Q: What does vdW-DF3-opt2 give for beta-MoB (under biaxial strain of +3.6% in the (100) plane)?
A: The average volume per atom is 10.8 A^3/atom.
Experiment gives unstrained MoB (I41/amd) a volume of 10.23 Å³/atom (diffraction).

Task: estimate the PET-OMAD-S (machine-learned potential) result for tetragonal Pb₂CaSbBr₂Cl [P4/mmm, no. 123] (remark: without LO-TO splitting).
Answer: highest optical phonon frequency at Γ 199 1/cm

Q: What does r²SCANh give for rhombohedral GaAl₆P₄As₃ [R3m, no. 160] (under biaxial strain of -1% in the (112̄0) plane)?
A: The theoretical bandgap is 2.04 eV.

Q: What does BEEF-vdW give for Ir2Mg3 [P-3m1]?
A: The average volume per atom is 18.6 A^3/atom.

Q: What does HSE give for BeCdGe2P4 [I-4]?
A: The theoretical bandgap is 1.75 eV.

Q: What does TPSS give for cubic Sr₂AlFeO₆ [Fm3̄m, no. 225] (remark: not the ground state)?
A: The average DOS within approximately ±0.4 eV of the Fermi level is 0.241 states/eV per atom, the spin polarization near E_F is -70.69 % and the maximum spin magnetic moment on a single atom is 2.190 μ_B.

Task: estimate the GGA-PBEsol result for rhombohedral IrCuAl₄ [R3̄m, no. 166].
Answer: average volume per atom 16.3 A^3/atom

Q: What does PET-OMAD-S (machine-learned potential) give for trigonal Ru₂CuAl₆ [P3̄m1, no. 164] (remark: without LO-TO splitting)?
A: The highest optical phonon frequency at Γ is 317 1/cm.

Q: What does r²SCAN give for B1 MgTe?
A: The average volume per atom is 26.3 A^3/atom.
Measurements on MgTe (P63mc) find a volume of 33.00 Å³/atom (diffraction).

Q: What does TASK give for B3 BeS (uniaxial strain ∥ [110]: +2%)?
A: The theoretical minimum vertical band gap is 6.896 eV.

Task: estimate the optB88-vdW result for monoclinic SnZnS₂ [C2, no. 5].
Answer: average volume per atom 23.8 A^3/atom

Q: What does DFT-LDA give for hexagonal HfZrCSe [P6₃mc, no. 186]?
A: The theoretical bandgap is 0.00 eV.

Q: What does r²SCAN give for orthorhombic Hf₂PdSi₂ [Immm, no. 71] (at a pressure of 1.5 GPa)?
A: The maximum first-shell Si–neighbour separation r_max is 2.418 angstrom and the volume change is -0.862 %.

Q: What does MACE-MPA-0 (machine-learned potential) give for tetragonal Au₂PdZn [P4/mmm, no. 123] (remark: without LO-TO splitting)?
A: The highest optical phonon frequency at Γ is 160 1/cm.

Task: estimate the TPSSh result for orthorhombic LiTiNO [Pmmn, no. 59].
Answer: theoretical minimum vertical band gap 1.896 eV

Task: estimate the HSE result for MgPb3O4 [P-43m] (remark: without LO-TO splitting).
Answer: highest optical phonon frequency at Γ 453 1/cm

Task: estimate the HISS result for Zr3TaC [Pm-3m] (on the lattice of Ti3TaC).
Answer: average DOS within approximately ±0.2 eV of the Fermi level 0.531 states/eV per atom

Q: What does rVV10 give for trigonal ZrSnS₃Se [P3m1, no. 156] (remark: without LO-TO splitting)?
A: The highest optical phonon frequency at Γ is 316 1/cm.

Q: What does MACE-MPA-0 (machine-learned potential) give for monoclinic Ag₂CdGeTe₃Se [Cm, no. 8]?
A: The arithmetic mean of the Voigt and Reuss shear moduli is 10.99 GPa, the E_Hill is 29.89 GPa, the maximum zone-centre phonon frequency ω_max of the modelled cell is 200.7 1/cm, the ΔE_mix vs. I4̄2m Ag₂CdGeTe₄ and I4̄2m Ag₂CdGeSe₄ is 0.485 meV per atom, the Poisson's ratio (Hill) is 0.359 and the isotropic aggregate V_P is 2.986 km/s.

Task: estimate the vdW-DF3-opt2 result for monoclinic Cu₂Ga₂SeS₃ [C2, no. 5] (remark: doubtful: it includes the strain energy of another functional's geometry).
Answer: E_f -0.61 eV/atom

Q: What does GGA-PBEsol give for tetragonal CaZnLaAg [P4mm, no. 99]?
A: The theoretical bandgap is 0.00 eV.

Q: What does r²SCAN give for monoclinic FeCo₂Pt₆Ni₃ [C2/m, no. 12] (remark: doubtful: the differences between the cells may be largely numerical noise or rounding)?
A: The maximum zone-centre phonon frequency ω_max of the modelled cell is 242.1 1/cm.

Q: What does GGA-PBEsol give for ScY2Ga2N5 [R3m] (remark: without LO-TO splitting)?
A: The highest optical phonon frequency at Γ is 682 1/cm.

Task: estimate the HISS+SOC result for trigonal ordered WS₁.₂₅Se₀.₇₅ [P3m1, no. 156] (at a pressure of 1 GPa).
Answer: theoretical bandgap 0.74 eV